[LDA] ordered Hf0.5Zr0.5SnO4 [P222] (remark: doubtful: it includes the strain energy of another functional's geometry): enthalpy of mixing ΔH_mix from the P-42m end members HfZr3O8 and HfSn3O8 = -11.61 meV/atom
[PET-OMat-S (machine-learned potential)] (100)-oriented CGe5 surface [Imm2], 5.7 Å thick layer: surface formation energy = 0.86 J/m2
[PBE] (010)-oriented ordered InSbSe0.5Te2.5 surface [Cm], 4.3 Å thick layer: surface formation energy = 0.07 J/m2
[PBE+D4] (0001)-oriented covellite CuS surface, 5.4 Å thick layer (remark: doubtful: it includes the strain energy of another functional's geometry): surface formation energy = 0.96 J/m2
[PET-OMat-S (machine-learned potential)] (100)-oriented Al2Cl3Ga2P3 surface [C2], 20.5 Å thick layer: surface formation energy = 0.39 J/m2
[rigid-ion Morse (force field)] rutile GeO2: volume per atom = 9.4 Å³ per atom [expt.: volume 9.21 Å³/atom (diffraction)]
[PBE+D3(BJ)] HfNbSe4 [P2/m]: electronic DOS in a window of about ±0.2 eV centered on the Fermi energy = 0.423 states/eV per atom
[rev-vdW-DF2] 2H-NbSe2, 2D sheet, 1 ML: E_form = -0.79 eV/atom
[LDA] InGaS2 [R3m]: calculated minimum direct band gap = 0.895 eV
[PBE] (0001)-oriented alpha-quartz O2Si surface, 14.7 Å thick layer: CBM depth below vacuum = 4.73 eV [expt.: O2Si (phase not stated): electron affinity 0.9 eV]
[MACE-MPA-0 (machine-learned potential)] CNb2 [P-3m1], B_C, site fraction 1/9: substitution energy E_sub = 0.41 eV
[PBE] (111)-oriented Ru surface [Fm-3m], 19.8 Å thick layer: surface formation energy = 2.32 J/m2
[r2SCAN+rVV10] PtOS [P3m1]: modulus of rigidity (Hill average) = 54.16 GPa, Hill-averaged Young's modulus = 133.8 GPa, elastic stiffness coefficient c11 = 284.9 GPa, elastic stiffness coefficient c12 = 86.04 GPa, elastic stiffness coefficient c13 = 42.78 GPa, elastic stiffness coefficient c33 = 62.15 GPa
[PBEsol] CN3Ti4 [C2/m]: minimum distance between any two atoms = 2.099 Å
[PBEsol] Au2CuSn3 [R-3c]: unit cell dimension a = 7.432 Å, c-axis length = 15.98 Å
[PBEsol] rock-salt BrRb [Fm-3m]: E_form = -1.86 eV/atom [expt.: formation enthalpy -394.6 kJ/mol (cubic, 298 K)]